With HSE06 (on a learned potential's structures, which DFT didn't relax again where its forces were small, with any size correction from that potential's own relaxations, and in MS2's lattice), we obtain for tetragonal SrO$_2$ (I4/mmm) (ion: Cu, by: interstitial, directions: 1) (remark: here with no correction for the supercell's size) a migration barrier for interstitial Cu along the easiest path, by HSE06 of 0.06 eV.
With r²SCAN, we obtain for a (11$\bar{2}$0)-oriented trigonal Cs$_2$NaGdHF$_5$ surface (P3m1) an ionization energy of 5.11 eV.
With r²SCAN, we obtain for tetragonal Si$_5$C$_4$ (P$\bar{4}$m2) a theoretical least direct gap of 2.00 eV.
With r²SCAN, we obtain for orthorhombic Nb$_2$O$_5$ (Pnma) a volume of 14.1 Å³/atom. In the lab, Nb2O5 (C2/c) shows a volume of 11.91 Å³/atom (diffraction).